Computed values

In the lab, InTe (P63/mmc) shows a band gap of 2.1 eV (film, 1 layer, scanning tunnelling spectroscopy). We ran HSE06+D3(BJ) on a two-dimensional crystal of indium monotelluride [P-6m2, #187] (1L) and found that its calculated direct band gap is 2.401 eV.

When a (010) slab of gallium aluminum arsenide Ga2AlAs3 [Imm2, #44] (12.2 Å thick film) is calculated with HSE06@PBE, the VBM depth below vacuum is 5.45 eV.

We ran DFT-PBEsol on a (110) film of InP (about 8 Å thick, with Sb for the outermost P) and found that its VBM depth below vacuum is 4.25 eV.

When an intermetallic NbCoPb(110) slab [F-43m, #216] (10.6 Å thick film) is calculated with DFT-PBE, the surface energy per unit area is 1.83 J m-2.

When a vacancy-ordered double perovskite rubidium hexaiodoplatinate(111) slab (6.4 Å thick film) is calculated with DFT-r2SCAN, the ⟨d_NN⟩ is 2.936 angstrom, the extent of the slab's atomic coordinates along the surface normal is 3.138 angstrom and the minimum atomic pair distance r_min is 2.699 angstrom.

We ran MACE-MPA-0 (machine-learned potential) on the platinum copper gallium arsenide PtCuGaAs [P3m1, #156] and found that its Voigt–Reuss–Hill shear modulus is 21.62 GPa, its Hill-averaged Young's modulus is 60.28 GPa, its second-order elastic constant C11 is 107.1 GPa, its second-order elastic constant C12 is 89.76 GPa, its second-order elastic constant C13 is 67.48 GPa and its second-order elastic constant C33 is 204.5 GPa.

When a two-dimensional crystal of scandium chloride [R-3, #148] (2-layer slab) is calculated with PET-MAD-S 1.6+D3(BJ) (machine-learned potential), the energy of cleavage is 0.19 J m-2.

When a neutral Ge vacancy in a sheet of SnGeSe4 (36-atom cell) is calculated with RPBE, the work function Φ is 5.33 eV.